Calculated properties

Nb2Se3 (P-1), V_Se^{0} (3-fold site), 30-atom supercell, Se-rich conditions by DFT-PBE => formation energy E_f 2.9 eV
AgCu2Al3 (P2/m) by EAM (force field) (remark: doubtful: it relaxed to a cell whose proportions differ from the given one's by over 8%) => VRH shear modulus G 38.33 GPa, isotropic Young's modulus in the Voigt–Reuss–Hill (VRH) scheme 103.7 GPa, Poisson's ratio (Voigt–Reuss–Hill average) 0.352, isotropic aggregate VP 5.428 km s⁻¹, shear sound speed (polycrystalline) 2.591 km s⁻¹, elastic Debye temperature θD 349.4 K
CoNiCu (P3m1) by DFT-PBEsol => density of states within about 0.2 eV of the Fermi energy 1.041 states/eV per atom, mean carrier speed at the Fermi energy 3.123 10⁵ m/s, spin polarization ratio near the Fermi energy -67.10 %, largest on-site spin moment 1.688 μB
Fe3CuCo4Mn4Ni4 (I4mm) by PET-OMat-S (machine-learned potential) => bulk modulus B 159 GPa
wurtzite InP (P63mc) by PBE+rVV10L => calculated minimum direct band gap 0.719 eV; vs experiment: InP (P63mc): band gap 1.42 eV (nanostructure, 300 K, photoluminescence)
MgCd2ZnO4 (Pm) by DFT-PBEsol => lattice parameter a 5.279 Å, b-axis lattice constant 3.408 Å, length of lattice vector c 6.129 Å
ZrSnO4 (001) (I41/amd), thickness t = 3.4 Å by DFT-PBE => VBM depth below vacuum 6.4 eV
In2AlGaP3As (Cm) by DFT-PBE => mean atomic volume 24 A^3/atom
Li4AgCuBi2 (R3m), Li_Ag^{0}, 32 atoms per supercell, pure elements as reference by MACE-MPA-0 (machine-learned potential) => formation energy E_f -0.7 eV
TiVGe2Si2 (F222), v_Ge^{0}, 36 atoms per supercell by DFT-r2SCAN => average outward displacement of the defect's nearest neighbors -0.073 Å, largest atomic shift in the host crystal 0.269 Å
Cu, (0001)-oriented film, thickness ≈ 8 Å, Pd substituted for the outermost Cu by DFT-PBE => calculated Eg 0.0 eV
Sn2Ge2SeS7, 2D sheet by HSE06@PBE => calculated Eg 1.6 eV